First-principles data

Calculations on GaInN2 in R-3m with LDA yield a computed bandgap of 0.24 eV. As measured, In0.5Ga0.5N (alloy, wurtzite, P63mc) has a band gap of 1.75 eV (film, 295 K, optical absorption). Calculations on KNbO3 in Pm-3m (+2% biaxial strain in the (001) plane, other dimensions held) with r²SCAN yield a computed bandgap of 1.82 eV. Calculations on SnAl2HfO6 in R3 with LDA yield a computed bandgap of 2.75 eV. With HSE06+D3(BJ), we obtain for Si3P4 in P6_3/m (P = 3 GPa) a computed bandgap of 0.60 eV. With HSE, we obtain for CdHgSSe in R3m a computed bandgap of 0.46 eV. With HSE06@PBE, we obtain for MgZnO2 in P3m1 (P3m1 ordered phase, 17% dissimilar pairs) a computed bandgap of 3.09 eV. When Mg0.5Zn0.5O (alloy) is measured, the band gap is 4.5 eV (film). With PBE0, we obtain for Ga4PAs3 in R3m (-0.5% biaxial strain in the (0001) plane) a computed bandgap of 1.96 eV. In the lab, Ga4PAs3 (alloy, F-43m) shows a band gap of 1.72 eV (film, photoluminescence). Calculations on WGeSi in Cm (+2% uniaxial strain parallel to [010]) with rSCAN yield a computed bandgap of 0.00 eV. Calculations on Rb2NaInF6 in Fm-3m with LDA (VWN) yield a computed bandgap of 5.30 eV. Calculations on MgCdZnTe3 in P3m1 with GGA-PBE yield a computed bandgap of 0.97 eV. With r²SCAN, we obtain for CuFe2S4 in Fd-3m (P = 1.5 GPa) a computed bandgap of 0.00 eV. With HSE, we obtain for Sr2NiMoO6 in I4/m a computed bandgap of 3.09 eV. When Sr2NiMoO6 (I4/m) is measured, the band gap is 2.1 eV (nanostructure, optical absorption). Calculations on KNa4LiSb2 in R-3m with r²SCAN yield a computed bandgap of 0.83 eV. With GGA-PBE, we obtain for hcp Fe in P6_3/mmc (ε_biax = +1.5% in the (0001) plane) a computed bandgap of 0.00 eV. Measurements on unstrained Fe (phase not stated) find a band gap of 0 eV (a metal, no gap). Calculations on Cs2AgBiCl6 double perovskite in Fm-3m with HSE06@PBE yield a computed bandgap of 2.87 eV. Experiment gives Cs2AgBiCl6 (Fm-3m) a band gap of 2.8 eV (indirect). With GFN1-xTB (tight binding), we obtain for TaNbW2Se8 in P-6m2 (-1% uniaxial strain parallel to [11-20]) a computed bandgap of 0.00 eV.